Computed values

Crystal; Symmetry; Case; Theory; Remark; Result; measured
TiSnTaS6; P3m1; neutral S vacancy (site 3 of 6), 36-atom cell, from the pure elements; SCAN; doubtful: it includes the strain energy of another functional's geometry; formation energy 2.70 eV; -
rhombohedral Li₂NbBiO₆; R3; -; PBE; -; "transverse speed of sound in a polycrystal 1.876 km/s; elastic Debye temperature 272.2 K"; -
rhombohedral Ga₆As₅Sb; R3; Al_Ga defect (site 3 of 4), 1-in-12 replacement; PBE+D3(BJ); doubtful: it includes the strain energy of another functional's geometry; substitution energy -0.22 eV; -
cubic Mg₃ZnO₄; P4̄3m; -; PBE; -; static dielectric constant 6.8; -
tetragonal SiGe₂N₄; I4̄2d; Sb_Ge defect, 1-in-8 replacement; r2SCAN; -; substitution energy 3.57 eV; -
monoclinic SnSSe; C2/m; -; PBEsol+D3(BJ); doubtful; hole mass (harmonic mean over directions) 0.709 m_e; -
monoclinic CaCdI₄; P2/m; -; PET-MAD-S 1.6+D3(BJ) (machine-learned potential); -; "shear modulus (Hill average) 8.38 GPa; Young's modulus (Hill average) 21.13 GPa; Poisson's ratio (Hill average) 0.261"; -
cubic sodium; Im3̄m; -; PET-OMAD-S (machine-learned potential); -; volume 36.2 Å³ per atom; volume 39.49 Å³/atom (293 K, diffraction)
trigonal TaNbCN; P3m1; N_C⁰ defect, 36-atom simulation cell; PBE; -; density of states within about 0.4 eV of the Fermi level 0.481 states/eV per atom; -
Ga3N2P; P3m1; Ge substituting for Ga (site 3 of 6), 1 in 18; MACE-MPA-0 (machine-learned potential); -; substitution energy 0.61 eV; -
orthorhombic TaVP₂(100); Imm2; 9.6-Å-thick slab; PBEsol; -; surface energy 2.99 J/m²; -
monoclinic Cd₃Zn₂S₅(010); Cm; 4.0-Å-thick slab; PBEsol; -; "mean distance to the nearest neighbour 2.325 Å; distance between the film's outermost nuclei 2.904 Å; shortest distance between two atoms 2.236 Å"; -